{"formula": "PdF2-type CoF2", "case": "neutral Co vacancy (V(Co)), periodic cell with 24 atoms", "xc": "DFT-r2SCAN", "remark": "not the ground state", "spin polarisation near the Fermi level [%]": -99.78, "net spin moment of the cell [μB]": 23, "largest spin moment on one atom [μB]": 2.953}
{"formula": "intermetallic CsNa2Bi (1 1 0)", "sg": "Fm-3m, cubic", "case": "8.6 Å thick layer", "xc": "DFT-PBEsol", "calculated band gap [eV]": 0.0}
{"formula": "intermetallic SrRh2Zn", "case": "film, in (11-20) orientation,, around 11 Å in thickness, indices relative to the ordered structure's axes", "xc": "DFT (LDA)", "work function [eV]": 3.5}
{"formula": "intermetallic Ni6Co5Al", "sg": "Immm, orthorhombic", "xc": "MACE-MPA-0 (machine-learned potential)", "elastic Debye temperature [K]": 511.8}
{"formula": "intermetallic Co2Ag3Cu", "sg": "P3m1, trigonal", "xc": "DFT-PBEsol", "lowest optical phonon at the zone centre (negative if imaginary) [cm⁻¹]": 42.22}
{"formula": "Ru2B3", "sg": "P63/mmc", "case": "Na substituting for Ru, 1 in 16", "xc": "DFT-HSE06", "density of states within about 0.4 eV of the Fermi level [states/eV per atom]": 0.148}
{"formula": "ordered In0.4Al0.6P0.2As0.8", "sg": "P1, triclinic", "case": "neutral antisite P on the In sublattice (P(In)) (next to 4 As), periodic cell with 30 atoms", "xc": "DFT-PBEsol", "mean outward shift of the defect site's first shell of neighbours [Å]": -0.088, "largest shift of a host atom [Å]": 0.145}
{"formula": "MnCo2Al", "sg": "Fm-3m", "case": "Ga substituting for Mn, 1 in 8", "xc": "DFT-r2SCAN", "density of states within about 0.4 eV of the Fermi level [states/eV per atom]": 0.681, "spin polarisation near the Fermi level [%]": 8.69, "net spin moment of the cell [μB]": 32.76, "largest spin moment on one atom [μB]": 3.115}
{"formula": "intermetallic ZrAuGa (11-20)", "sg": "P6_3mc, hexagonal", "case": "4.4 Å thick layer", "xc": "DFT-HSE06", "calculated band gap [eV]": 0.0}
{"formula": "MoRbPO5Cl", "sg": "P4/nmm, tetragonal", "xc": "DFT-PBEsol", "largest spin moment on one atom [μB]": 0.378, "measured": "ordered moment = 0.53 μB (for Mo, at 1.5 K, by neutron diffraction, on a powder)"}
{"formula": "intermetallic Ru2PtAl3", "sg": "Cmmm, orthorhombic", "case": "neutral Al vacancy (V(Al)) (14-fold site), periodic cell with 24 atoms", "xc": "DFT-r2SCAN", "density of states within about 0.4 eV of the Fermi level [states/eV per atom]": 0.595}
{"formula": "intermetallic Sc3TiNi4", "sg": "Fmmm, orthorhombic", "xc": "PET-OMat-S (machine-learned potential)", "volume [Å³ per atom]": 15}
{"formula": "intermetallic Pd3CuZn (0 0 1)", "sg": "Cmcm, orthorhombic", "case": "6.1 Å thick layer", "xc": "DFT-r2SCAN", "mean distance to the nearest neighbour [Å]": 2.552, "distance between the film's outermost nuclei [Å]": 4.086, "shortest distance between two atoms [Å]": 2.513}
{"formula": "ordered W0.25Mo0.75Se1.75Te0.25", "sg": "P3m1, trigonal", "xc": "r2SCAN+D3(BJ)", "lattice constant a [Å]": 3.327, "lattice constant c [Å]": 26.33}
{"formula": "MoGeSi", "sg": "P4/nmm, tetragonal", "case": "neutral Si vacancy (V(Si)), 24-atom cell, chemical potentials of the pure elements", "xc": "DFT-HSE06", "remark": "doubtful: it includes the strain energy of another functional's geometry", "defect formation energy [eV]": 3.1}
{"formula": "intermetallic TaCo2Ni (1 0 0)", "sg": "I-4m2, tetragonal", "case": "9.0 Å thick layer", "xc": "DFT-PBEsol", "mean distance to the nearest neighbour [Å]": 2.473, "distance between the film's outermost nuclei [Å]": 7.167, "shortest distance between two atoms [Å]": 2.425}